Sr3HfMn2O9 (P4/mmm) was studied in CHGNet 0.3.0 (machine-learned potential) (remark: not the ground state), where its mean atomic volume equals 12.7 Å³/atom. Within DFT (PBE), NbTaN₂ (P6̄m2) ((0001)-plane biaxial strain: -2.4%) is found to have a mean atomic volume of 10.6 Å³/atom. Within SevenNet-0 (machine-learned potential), AlScGa₂O₆ (P4/mmm) is found to have a mean atomic volume of 11.8 Å³/atom. Al₅Co₂ (P6₃/mmc) ((0001)-plane biaxial strain: +2.4%) was studied in PET-MAD-S 1.6 (machine-learned potential), where its mean atomic volume equals 14.0 Å³/atom. Experimentally, unstrained Al5Co2 (P63/mmc) has a volume of 13.67 Å³/atom (diffraction). Ge₄Si (R3̄m) was studied in AM05, where its mean atomic volume equals 22.5 Å³/atom. Within DFT (PBEsol), VTaH (Cm) ((001)-plane biaxial strain: +1%) is found to have a mean atomic volume of 11.1 Å³/atom. Ge2In2STe4 (Cm) (at 4 GPa) was studied in DFT-LDA, where its mean atomic volume equals 24.8 Å³/atom. Within MACE-MPA-0 (machine-learned potential), InS (Pnnm) (starting from the P21/c structure) (remark: doubtful: it relaxed to a cell whose proportions differ from the given one's by over 8%) is found to have a mean atomic volume of 24.9 Å³/atom. In the lab, InS (Pnnm) shows a volume of 23.29 Å³/atom (diffraction). Within EAM (force field), Ni₃PtFe₈ (P3̄m1) (-1.5% uniaxial strain parallel to [0001]) is found to have a mean atomic volume of 11.6 Å³/atom. Within SevenNet-l3i5 (machine-learned potential), Cs2AgYI6 (Fm-3m) is found to have a mean atomic volume of 45.3 Å³/atom. B4N3P (Cm) (+1.5% biaxial strain in the (001) plane) was studied in DFT (PBE), where its mean atomic volume equals 7.6 Å³/atom. SnTe₂ (Fd3̄m) was studied in PBE+D3, where its mean atomic volume equals 34.1 Å³/atom. Ga₃InTeSe₃ (P3m1) ((0001)-plane biaxial strain: +1%) was studied in MACE-MPA-0+D3(BJ) (machine-learned potential), where its mean atomic volume equals 27.3 Å³/atom. Within rev-vdW-DF2, Cd₄S₂SeTe (Pmm2) (at 4.5 gigapascals) is found to have a mean atomic volume of 22.3 Å³/atom. Within rigid-ion Morse (force field), TiSiO₄ (P6₃mc) ((0001)-plane biaxial strain: +1%) is found to have a mean atomic volume of 20.3 Å³/atom. cubic Rb₂Te was studied in DFT (PBE), where its mean atomic volume equals 53.4 Å³/atom.